{"formula": "monoclinic RbBa2P5O15", "sg": "Pc, no. 7", "xc": "PBE0", "calculated direct gap Eg^dir [eV]": 7.91}
{"formula": "cubic Er2CdS4", "sg": "Fd-3m, no. 227", "case": "geometry: r2SCAN", "xc": "DD-RSH-CAM", "remark": "4f levels left out", "calculated direct gap Eg^dir [eV]": 2.66, "measured": "optical gap 1.8 eV (spinel, approximate, optical absorption)"}
{"formula": "orthorhombic Ba5In4Te4S7", "sg": "Imm2, no. 44", "case": "based on the r²SCAN-rVV10 crystal structure", "xc": "G0W0@HSE06", "calculated direct gap Eg^dir [eV]": 2.69, "measured": "band gap 2.13 eV (optical absorption edge)"}
{"formula": "orthorhombic K2O2 (potassium peroxide)", "sg": "Cmce, no. 64", "xc": "BLYP", "calculated direct gap Eg^dir [eV]": 2.44}
{"formula": "CdI2-type germanium diiodide", "sg": "P-3m1, no. 164", "case": "based on the r²SCAN-rVV10 crystal structure", "xc": "G0W0@HSE06", "calculated direct gap Eg^dir [eV]": 3.00, "measured": "band gap 2.59 eV (optical measurement)"}
{"formula": "vaesite (nickel disulfide)", "case": "geometry: r2SCAN", "xc": "r2SCANh", "calculated direct gap Eg^dir [eV]": 2.13}
{"formula": "PtS", "sg": "P42/mmc", "case": "on the r2SCAN structure", "xc": "DD-RSH-CAM with spin-orbit coupling", "calculated direct gap Eg^dir [eV]": 1.64, "measured": "optical gap 0.8 eV (tetragonal, B17, polycrystal)"}
{"formula": "orthorhombic TlTaS3", "sg": "Pnma, no. 62", "xc": "LAK", "calculated direct gap Eg^dir [eV]": 1.14, "measured": "band gap 0.78 eV (chain structure of edge-sharing double octahedra, powder, optical measurement)"}
{"formula": "otavite (cadmium carbonate)", "xc": "r2SCANh", "calculated direct gap Eg^dir [eV]": 5.38}
{"formula": "jalpaite Ag3CuS2", "xc": "vdW-DF2", "calculated direct gap Eg^dir [eV]": 0.24, "measured": "band gap 1.05 eV (tetragonal, 298 K, direct, approximate value)"}
{"formula": "orthorhombic CsNbB2O6", "sg": "Pmn21, no. 31", "case": "geometry: r2SCAN", "xc": "HSE06 with spin-orbit coupling", "calculated direct gap Eg^dir [eV]": 5.08}
{"formula": "PbVO2(SeO3)F", "sg": "Pbca", "case": "on the r2SCAN structure", "xc": "DD-RSH-CAM with spin-orbit coupling", "calculated direct gap Eg^dir [eV]": 5.28}
{"formula": "chalcopyrite silver aluminum telluride", "xc": "revTPSS", "calculated direct gap Eg^dir [eV]": 1.40, "measured": "band gap 2.3 eV"}
{"formula": "orthorhombic Ba3Ho2P4S16", "sg": "Pbcn, no. 60", "case": "geometry: r2SCAN", "xc": "CAM-B3LYP", "remark": "4f levels left out", "calculated direct gap Eg^dir [eV]": 6.35}
{"formula": "monoclinic Pb3BiV3O12", "sg": "Cc, no. 9", "case": "geometry: r2SCAN", "xc": "an optimally tuned hybrid with spin-orbit coupling", "calculated direct gap Eg^dir [eV]": 3.95}
{"formula": "Ca3Fe2Si3O12", "sg": "Ia-3d", "xc": "hybrid DFT (HSE06)", "calculated direct gap Eg^dir [eV]": 3.99}
{"formula": "B1 lead selenide", "case": "based on the r²SCAN-rVV10 crystal structure", "xc": "B3LYP", "calculated direct gap Eg^dir [eV]": 1.21, "measured": "smallest direct gap 0.29 eV (rocksalt, 300 K)"}
{"formula": "huntite-type gadolinium iron borate", "case": "at the r2SCAN+U geometry", "xc": "hybrid DFT (HSE06)", "calculated direct gap Eg^dir [eV]": 3.76}
{"formula": "antifluorite potassium sulphide", "case": "based on the r²SCAN-rVV10 crystal structure", "xc": "mTASK", "calculated direct gap Eg^dir [eV]": 6.54}
{"formula": "cesium silver indium chloride double perovskite", "sg": "Fm-3m, no. 225", "xc": "r2SCAN0", "calculated direct gap Eg^dir [eV]": 3.67}
{"formula": "rhombohedral RbBO2 (rubidium metaborate)", "sg": "R-3c, no. 167", "xc": "r2SCAN0", "calculated direct gap Eg^dir [eV]": 6.73}
{"formula": "LiAlSi2O6", "sg": "C2/c", "xc": "PBE+D3", "calculated direct gap Eg^dir [eV]": 5.67}
{"formula": "cubic K2Cd(CN)4 (potassium tetracyanocadmate)", "sg": "Fd-3m, no. 227", "xc": "revPBE+D3", "calculated direct gap Eg^dir [eV]": 6.15}
{"formula": "monoclinic Li2In2GeS6", "sg": "Cc, no. 9", "xc": "vdW-DF3-opt2", "calculated direct gap Eg^dir [eV]": 1.84, "measured": "band gap 3.45 eV"}
{"formula": "demicheleite-(I) (BiSI)", "sg": "Pnma", "case": "on the r2SCAN+rVV10 structure", "xc": "QSGW with the vertex", "calculated direct gap Eg^dir [eV]": 2.79, "measured": "smallest direct gap 1.63 eV (room-temperature photoluminescence peak)"}
{"formula": "Rb2TeI6", "sg": "Fm-3m", "xc": "r2SCAN+rVV10", "calculated direct gap Eg^dir [eV]": 1.77}
{"formula": "orthorhombic Zn4Si2O7(OH)2·H2O", "sg": "Imm2, no. 44", "xc": "HSEsol", "calculated direct gap Eg^dir [eV]": 5.42}